Computed values

| compound | symmetry | system | measured | theory | remark | result |
|---|---|---|---|---|---|---|
| Ca1 Lu1 Se2 | R-3m | - | - | DFT (r2SCAN) | - | ρ_calc 6.531 g/cm3; avg. NN distance rNN 2.851 Å; length of lattice vector a 4.040 Å; cell parameter along the c axis 20.13 Å; avg. NN distance at the Lu site (6 neighbors) 2.829 Å |
| Au2 Ge1 Zn1 | Fm-3m | - | - | MACE-MPA-0 (machine-learned potential) | - | heat of formation 0.01 eV/atom |
| YSc2In3N6 | P3m1 | - | - | DFT (r2SCAN) | - | length of lattice vector a 3.303 Å; cell parameter along the c axis 15.92 Å; ρ_calc 6.708 g/cm3; avg. NN distance rNN 2.305 Å |
| Br1 Cl3 Cs1 Cu2 Tl1 | P1 | - | - | PET-OMAD-S (machine-learned potential) | - | shear sound speed (polycrystalline) 0.895 km/s; ΘD (elastic) 95.53 K |
| monoclinic H2CdO2 | - | - | volume = 9.85 Å³/atom (diffraction) | DFT (PBEsol) | - | cell volume per atom 9.8 Å3/atom |
| WRuIr2 | Amm2 | - | - | HSE03+SOC | - | computed energy band gap 0.00 eV |
| Ag1 Al2 Ti1 | P-6m2 | - | - | WC | - | N(E) within ~0.2 eV of EF 0.460 states/eV per atom; avg. Fermi velocity vF 3.903 10⁵ m/s |
| Ag3 Ca1 Si2 | P6/mmm | - | - | BEEF-vdW | doubtful: it includes the strain energy of another functional's geometry | heat of formation 0.07 eV/atom |
| Al2 Ca1 Si2 | P6_3/mmc | - | - | hybrid DFT (HSE06) | doubtful: it includes the strain energy of another functional's geometry | heat of formation -0.29 eV/atom |
| Fr5CuO2Te | P4/mmm | - | - | r²SCAN+D3(BJ)-ATM | - | cell volume per atom 39.6 Å3/atom |
| Ag1 Ga1 O8 Se2 | C2/m | lattice fixed to that of AgInSe2O8 | - | TASK | - | computed energy band gap 2.26 eV |
| Mg6TiO8 | Fm-3m | - | - | TASK | - | computed energy band gap 4.61 eV |